The point defect B_Si in Ag2ZnSiTe4 [I-42m] (1 out of 5) was studied in r²SCAN (remark: doubtful), where its ΔE_sub equals 1.3 eV. Within r²SCAN, Pt4Si [P4/nmm] (remark: doubtful) is found to have a mean density of states in a window of roughly ±0.2 eV centred on EF of 0.527 states/eV per atom. Within PBEsol+D3(BJ), the point defect P_O (site 1 of 3) in BiBO3 [P2_1/c] (1 out of 24) is found to have a net spin magnetization integrated over the cell of 1 Bohr magnetons and a maximum atom-resolved spin moment of 0.646 Bohr magnetons. Within HISS, CaCr2HfO6 [R3] is found to have a computed maximum bandgap in the neighbourhood of the Fermi energy of 5.745 eV, a computed E_LUMO − E_HOMO of 5.745 eV and a maximum atom-resolved spin moment of 2.603 Bohr magnetons. Within AM05, the point defect In_Ga (8-fold site) in Y2Pt4ZnGa3 [C222] (1 out of 9) (remark: doubtful: it includes the strain energy of another functional's geometry) is found to have a ΔE_sub of 0.5 eV. Within r2SCAN+rVV10, the point defect Sn_Zr (next to 3 S and 3 Se) in a sheet of Zr2TiS3Se3 (1 out of 6) is found to have an ionization potential (IP) of 6.1 eV. Within PET-OMat-S (machine-learned potential), TlCoBiCl6 [P312] is found to have a bulk modulus B of 16 GPa. the Zr3C2N (10-10) surface [P-3m1] (5.7 Å thick layer) was studied in r²SCAN, where its mean nearest-neighbor separation equals 2.101 Å, its height difference between the highest and lowest nuclei in the film equals 4.315 Å and its closest atom–atom distance equals 2.068 Å. Within r²SCAN, In3GaSb2As2 [Amm2] is found to have a formation energy from the elements of -0.2 eV per atom. Within PBEsol, a neutral La vacancy in La2Au4GaSi3 [P-4m2] (30-atom cell) is found to have a mean density of states in a window of roughly ±0.4 eV centred on EF of 0.407 states/eV per atom. As measured, bulk ZrS2 (phase not stated) has a band gap of 1.7 eV (bulk). A 2D slab of ZrS2 [R-3m] (N = 4 layers) was studied in HSE06+D3, where its computed band gap equals 1.8 eV. the Mo5Al3 (001) surface [I4/mcm] (6.6 Å thick layer) was studied in r²SCAN, where its work function Φ equals 4.7 eV. Within BEEF-vdW, the Ba3Ni2O6 (101) surface [I4/mmm] (7.6 Å thick layer) is found to have a work function Φ of 4.4 eV. When SiSe2 (Ibam) is measured, the formation enthalpy is -180 kJ/mol, or -0.61 eV/atom (298 K, thermochemical tables). Within rSCAN, orthorhombic SiSe2 [Ibam] (remark: doubtful: it includes the strain energy of another functional's geometry) is found to have a formation energy from the elements of -0.5 eV per atom. Within r²SCAN, SrLaPd2As2 [Imm2] is found to have an average nearest-neighbor distance around Sr (CN = 12) of 3.283 Å. Within PBEsol+DMFT, RuBiO4 [P2_1/c] is found to have a largest long-lived d-shell local moment in the paramagnetic state of 1.097 Bohr magnetons, a maximum equal-time d-shell moment of 1.938 Bohr magnetons and a m*/m_band of 2.166. Within PBEsol, the neutral point defect H_i in La2Pd4GaAl3 [C222] (30-atom simulation cell, with respect to the elemental phases) is found to have a formation enthalpy of -0.2 eV. Within SevenNet-l3i5+D3(BJ) (machine-learned potential), MgBeSe2 [I-42d] is found to have a bulk modulus B of 64 GPa. Within r²SCAN, the neutral point defect Vac_Cr in WCrCo2 [P4/mmm] (32-atom supercell) is found to have a mean density of states in a window of roughly ±0.4 eV centred on EF of 0.873 states/eV per atom. GeS2 [Pc] was studied in PBEsol, where its unit-cell edge length a equals 6.796 Å, its unit-cell parameter b equals 22.56 Å, its c-axis length equals 6.796 Å and its conventional-cell β equals 107.4 degrees. Within PET-OMat-S (machine-learned potential), MgLaZnIn2 [I-4m2] is found to have a cell volume per atom of 25 Å³/atom. Y4PdAg2Ga [R-3m] was studied in PET-OMAD-S (machine-learned potential), where its formation energy from the elements equals -0.6 eV per atom. Within PBEsol+U, the Ag2Cu3F8 (110) surface [C2/m] (10.2 Å thick layer) is found to have an E_vac − E_CBM of 5.5 eV. La4SnAsS2 [P2/m] was studied in vdW-DF3-opt1, where its mean density of states in a window of roughly ±0.4 eV centred on EF equals 0.365 states/eV per atom. S substituting for Te (site 5 of 7) in MgCd5ZnTe7 [R3m] (1 in 21) was studied in PBEsol, where its computed maximum bandgap in the neighbourhood of the Fermi energy equals 0.699 eV and its computed E_LUMO − E_HOMO equals 0.699 eV. A neutral Al-on-Zn antisite (4-fold site) in Sr2Zn3Al5 [P-4m2] (30-atom cell) was studied in MS1, where its mean density of states in a window of roughly ±0.4 eV centred on EF equals 0.319 states/eV per atom. Within r²SCAN, the point defect As_Si in Sc3PdAl3Si2 [P31m] (1 out of 6) is found to have a ΔE_sub of -0.4 eV. Within PET-MAD-S 1.6 (machine-learned potential), CsKCd2P2 [P-3m1] is found to have an isotropic shear modulus μ (Hill approximation) of 22.09 GPa, a Hill-averaged Young's modulus of 54.14 GPa, an elastic stiffness coefficient c11 of 90.33 GPa, an elastic stiffness coefficient c12 of 28.39 GPa, an elastic stiffness coefficient c13 of 11.13 GPa and an elastic stiffness coefficient c33 of 41.52 GPa. Within PBEsol, the ScNi3Ga2 (10-10) surface [P6_3/mmc] (3.5 Å thick layer) is found to have a specific surface energy of 2.0 J m⁻². Within MACE-MPA-0 (machine-learned potential), the TiAl (010) surface [Pmma] (9.7 Å thick layer) is found to have a specific surface energy of 1.5 J m⁻². Within LDA, the neutral point defect As_i in NpAsS [P4/nmm] (24-atom supercell) is found to have a mean density of states in a window of roughly ±0.4 eV centred on EF of 1.792 states/eV per atom, a spin polarisation near the Fermi level of 84.19 %, a net spin magnetization integrated over the cell of 27.54 Bohr magnetons and a maximum atom-resolved spin moment of 3.209 Bohr magnetons. UNi2Sn [Fm-3m] was studied in HSE06, where its mean density of states in a window of roughly ±0.2 eV centred on EF equals 0.326 states/eV per atom and its avg. Fermi velocity vF equals 3.056 10⁵ m/s.